DFT results

Sr$_{2}$Sc$_{2}$B$_{4}$O$_{11}$ in #2 by GGA-PBE → density 3.54 g cm⁻³, decomposition energy ΔE$_{d}$ (compound minus competing phases) 6 meV/atom, cohesive energy 6.65 eV/atom
TlCr$_{3}$S$_{5}$ in #12 by r²SCAN → largest atomic magnetic moment 2.76 Bohr magnetons, J$_{s}$ 0.00 T, energy of the lowest non-ferromagnetic order relative to the ferromagnetic state -15 meV per magnetic atom
LaTh$_{2}$PS$_{4}$ in #33 by HSE → calculated E$_{g}$ 1.28 eV
KBeH3 in Immm by r²SCAN → magnetic moment 0.00 μB per atom
matlockite-type barium hydride chloride by HSE → volume per atom 23.4 A^3/atom [experimental value: volume 23.32 Å³/atom (diffraction)]
CuMn$_{2}$F$_{6}$ in #14 by r²SCAN → calculated smallest direct gap 0.45 eV
LiZrRhPb in #216, temperature: 300, doping: 20 by r2SCAN with spin-orbit coupling → n-type conductivity mass at 300 K and a doping level of 10²⁰ cm⁻³ 2.42 m_0, maximum n-type power factor at 300 K (τ = 10 fs) 23.5 μW/(cm K²), maximum n-type power factor along the best axis at 300 K (τ = 10 fs) 23.5 μW/(cm K²), inertial (conductivity) effective mass at 300 K with 10²⁰ holes/cm³ 0.98 m_0, p-type PF_max (300 K, τ = 10 fs) 60.0 μW/(cm K²), peak thermoelectric power factor (PF) for holes along the most favourable axis at 300 K with a constant relaxation time of 10 fs 60.0 μW/(cm K²)
Th3P4-type Sm$_{3}$Te$_{4}$ by r²SCAN → density 7.53 g cm⁻³, total DOS at the Fermi energy 0.692 per eV per atom
WMn4SiB2 in I4/mcm by r²SCAN → volume per atom 11.3 A^3/atom
RbAu$_{4}$Te$_{2}$ in #164 by r2SCAN+rVV10 → formation enthalpy -0.20 eV/atom
Sb$_{2}$SeS$_{2}$ in #4 by r²SCAN → ion-clamped dielectric constant (r²SCAN) 8.17
manganese metavanadate in #12 by GGA-PBE → density 3.42 g cm⁻³, decomposition energy ΔE$_{d}$ (compound minus competing phases) 19 meV/atom, cohesive energy 5.90 eV/atom
Ba$_{4}$ZrV$_{3}$O$_{12}$ in #99 by r²SCAN → magnetic moment 0.00 μB per atom
Co$_{7}$Pt in #42 by r²SCAN → magnetic moment 1.65 μB per atom
LaFe$_{4}$Al$_{3}$O$_{12}$ in #1 by r2SCAN+U → volume per atom 9.8 A^3/atom
TlSb$_{4}$F$_{13}$ in #82 by GGA-PBE → magnetic moment 0.00 μB per atom